Zn3Se2Te [Imm2, no. 44], Sb-for-Se substitution, 1 in every 10 substituted; DFT (PBEsol); substitution energy: 2.24 eV
IrAsTe [Pmn21, no. 31]; r2SCAN meta-GGA (remark: doubtful: the gap is so narrow that the bands may be inverted); direction-averaged hole mass m_h (harmonic mean): 0.268 m0
stannite Cu2HgSnTe4, Cr-for-Hg substitution, 1 in every 4 substituted; r2SCAN+rVV10; cell spin magnetic moment: 4.07 μB; maximum local spin moment: 3.894 μB
Ta2O5 [Pbam]; DFT (PBEsol); mean atomic volume: 17.4 Å³/atom; vs expt.: Ta2O5 (Pmmm): volume 12.73 Å³/atom (diffraction)
ZrBrCl [R3m, no. 160], ultrathin sheet, number of layers: 2; r2SCAN meta-GGA; effective mass of electrons: 0.87 m0
TiNbCAs [P-6m2, no. 187]; DFT (PBEsol); elastic stiffness coefficient c33: 351.2 GPa; elastic stiffness coefficient c44: 186.0 GPa; Hill-averaged Poisson ratio: 0.242; longitudinal sound speed in the polycrystalline material: 7.304 km/s; transverse wave speed c_T in a polycrystalline solid: 4.259 km/s; elastic Debye temperature θ_D: 591.5 K
Rb2TeBr3ClI2 [Cm, no. 8]; LAK (remark: doubtful); effective mass of electrons: 0.53 m0
Ba5Bi2O2 [P4/mmm, no. 123], neutral missing Bi atom (8-fold site), simulation box of 36 atoms; EV93 (remark: doubtful: the moment doesn't fit the electron count, so bands are partly filled on this k-mesh); cell spin magnetic moment: 0.742 μB; maximum local spin moment: 0.014 μB
Ga4Al3As7 [Imm2, no. 44], S-for-As substitution (site 4 of 7), 1 in every 14 substituted; DFT (PBEsol); substitution energy: 0.34 eV
RuNi2Pt3 [Amm2, no. 38]; r2SCAN meta-GGA; mass density: 16.23 g cm⁻³; mean distance to the closest neighbouring atom: 2.577 Å; a-axis length: 4.385 Å; lattice parameter b: 2.717 Å; lattice parameter c: 13.81 Å; mean nearest-neighbour (NN) distance of nickel for a coordination number of 12: 2.651 Å
Sc5Al3N8 [R-3m, no. 166]; DFT (PBEsol); B_0: 227 GPa
TiTaW2 [Imm2, no. 44], (010) surface, t_film = 6.8 Å; r2SCAN+rVV10; mean density of states in a window of roughly ±0.2 eV centred on E_F: 1.088 states/eV per atom